First-principles data

crystal & symmetry & functional & remark & result & measured \\
\hline
half-Heusler LiMgP & - & the RPA on formation and cohesion (on r2SCAN's orbitals) & - & random-phase-approximation (RPA) formation energy -0.92 eV atom⁻¹; cohesive energy in the random-phase approximation 2.97 eV atom⁻¹ & - \\
Li$_2$CeMnO$_4$ & I$\bar{4}$m2 & a test of r2SCAN+U's magnetic order (no splitting calculated) & not an altermagnet & average altermagnetic spin splitting (HSE06) 0.000 eV & - \\
Ti$_3$Mn & Fm$\bar{3}$m & r²SCAN & - & heat of formation -0.06 eV atom⁻¹ & - \\
Fe$_{13}$Ti$_7$O$_{30}$ & P1 & r²SCAN & - & bulk elastic modulus 195 GPa & - \\
Ga$_2$AlAsSe$_3$ & Cm & r2SCAN+rVV10 & - & mass density 4.71 g/cm³; signed distance to the hull of all other phases (positive above) 28 meV per atom; energy of cohesion 3.70 eV atom⁻¹ & - \\
Rb$_2$S$_3$ & Cmc2$_1$ & HSE06, with r2SCAN's spin-orbit correction & - & computed absorber band gap in the cell 2.39 eV & - \\
Ca$_2$CdAs$_2$ & Cmc2$_1$ & HSE06, with r2SCAN's spin-orbit correction & - & computed absorber band gap in the cell 1.43 eV & band gap = 1.0 eV (UV/vis absorption) \\
GdZnGe & P6$_3$/mmc & r²SCAN & - & max. atomic moment 7.11 Bohr magnetons; spontaneous magnetization 0.00 T; Fermi-level spin polarization magnitude 0.00 %; E(lowest non-FM order) − E(FM) -9 meV per magnetic atom & - \\